At the PBE+rVV10L level, VWO<sub>5</sub> (space group Amm2) (remark: doubtful: it includes the strain energy of another functional's geometry) shows a formation energy of -2.20 eV per atom.
At the PBEsol level, KLaTi<sub>2</sub>O<sub>6</sub> (space group P4/mmm) ((001) biaxial strain, ε = +1.2%) (remark: without LO-TO splitting) shows a highest zone-center phonon of 752 cm⁻¹.
According to r2SCAN+rVV10, InB<sub>3</sub>N<sub>2</sub>P<sub>2</sub> (space group Imm2) (remark: doubtful: it includes the strain energy of another functional's geometry) has a formation energy of -0.02 eV per atom.
According to PBEsol, tetragonal PbTiO<sub>3</sub> (space group P4mm) ((001) biaxial strain, ε = -1.6%) has a strain normal to the (001) plane of 5.835 %.
According to rVV10, Ge2C3 (space group R3m) (-3% biaxial strain in the (0001) plane) has an energy relative to the unstrained cell of 24.49 meV/atom and a mean in-plane stress, positive in tension of -12.38 GPa.
According to PBE, InGa<sub>2</sub>BN<sub>4</sub> (space group P3m1) has a volume of 11.4 Å³ per atom.
At the r²SCAN level, ZnHgS2 (space group R3m) shows a hole mass (harmonic mean over directions) of 0.261 m_e.
At the r²SCAN level, CuAu-ordered CuInSe<sub>2</sub> ((001) biaxial strain, ε = +2%) shows an energy relative to the unstrained cell of 3.597 meV/atom and a mean in-plane stress, positive in tension of 1.229 GPa.
According to HSE06@PBE, Hf2SrBaO6 (space group P4/mmm) has a theoretical smallest direct gap of 5.711 eV.
At the r2SCAN+D4 level, calcite (CaCO<sub>3</sub>) ((0001) biaxial strain, ε = -0.8%) shows a hole mass (harmonic mean over directions) of 2.599 m_e, an energy relative to the unstrained cell of 0.796 meV/atom and a mean in-plane stress, positive in tension of -1.150 GPa.
At the MACE-MPA-0+D3(BJ) (machine-learned potential) level, K2NaNb3O9 (space group P3m1) shows a volume of 13.2 Å³ per atom.
According to LDA (VWN), CoAl (space group R-3m) (+2% (0001) biaxial strain, out-of-plane dimension fixed) has a density of states within about 0.2 eV of the Fermi level of 0.944 states/eV per atom, a mean Fermi velocity of 3.365 10⁵ m/s, a spin polarisation near the Fermi level of -21.51 % and a largest spin moment on one atom of 0.577 μB.
At the EAM (force field) level, Fe<sub>5</sub>Co<sub>3</sub> (space group Im-3m) ((001) biaxial strain, ε = -0.8%) shows a volume of 11.4 Å³ per atom.
According to LDA, Ni<sub>3</sub>Al<sub>7</sub> (space group Im-3m) (in the Pt<sub>3</sub>Al<sub>7</sub> lattice) has a mean distance to the nearest neighbour of 2.543 Å and a mean distance from the Ni site to its 9 nearest neighbours of 2.552 Å.
At the HSE06@PBE level, Ta2O5 (space group Pmmn) shows a theoretical smallest direct gap of 4.702 eV. When Ta2O5 (Amm2) is measured, the band gap is 4.0 eV (powder, diffuse reflectance).
At the SevenNet-0 (machine-learned potential) level, KLiNb2O6 (space group R32) (remark: without LO-TO splitting) shows a highest zone-center phonon of 861 cm⁻¹.